{"formula": "Sc3AgGa2", "sg": "P4/mmm", "xc": "PET-OMAD-S (machine-learned potential)", "volume per atom [Å³ per atom]": 19}
{"formula": "ordered Hf0.75Ti0.25Se2", "sg": "P1", "xc": "hybrid DFT (HSE06)", "calculated electronic band gap [eV]": 1.0}
{"formula": "wolframite-type magnesium tungstate", "sg": "P2/c", "case": "+2% biaxial strain in the (001) plane, other dimensions held", "xc": "rVV10", "calculated electronic band gap [eV]": 3.4, "measured": "unstrained MgWO4 (wolframite, monoclinic, P2/c): band gap = 4.06 eV"}
{"formula": "ordered MgTe0.5S0.5", "sg": "Cm", "xc": "hybrid DFT (HSE06)", "calculated electronic band gap [eV]": 3.1}
{"formula": "rhombohedral boron nitride", "case": "at 3 GPa", "xc": "GFN1-xTB (tight binding)", "calculated electronic band gap [eV]": 4.0, "measured": "BN (3-layer polytype, R3m) at ambient pressure: optical gap = 5.95 eV (8 K, micro-photoluminescence)"}
{"formula": "Ba3OS2", "sg": "P-3m1", "xc": "DFT (LDA)", "C13 [GPa]": 43.07, "C33 [GPa]": 86.28, "C44 [GPa]": 38.96, "ν_H": 0.307, "aggregate compressional wave velocity V_P [km s⁻¹]": 4.249, "v_t (polycrystal) [km s⁻¹]": 2.244}
{"formula": "KSeO2F", "sg": "P21/m", "xc": "DFT-PBEsol", "lowest optical phonon frequency at Γ (imaginary shown as negative) [1/cm]": 45.80}
{"formula": "ZrCuNi3Ga", "sg": "R3m", "xc": "DFT (LDA)", "remark": "doubtful: it includes the strain energy of another functional's geometry", "enthalpy of mixing ΔH_mix from the F-43m end members ZrNi4Ga and ZrCu4Ga [meV per atom]": -5.413}
{"formula": "Ti3GaB4", "sg": "Pmmm", "xc": "PET-OMAD-S (machine-learned potential)", "volume per atom [Å³ per atom]": 10}
{"formula": "HfSeTe", "sg": "P3m1", "case": "+1% biaxial strain in the (0001) plane", "xc": "r2SCAN+D3(BJ)", "calculated electronic band gap [eV]": 0.2}
{"formula": "Zn8SeTe7", "sg": "P3m1", "case": "-2% biaxial strain in the (10-10) plane", "xc": "GW (G₀W₀@r2SCAN)", "calculated electronic band gap [eV]": 1.8}
{"formula": "TiMoGe2Si2", "sg": "Amm2", "case": "+1% uniaxial strain along [001]", "xc": "DFT-PBEsol", "remark": "without LO-TO splitting", "highest optical phonon frequency at Γ [1/cm]": 338}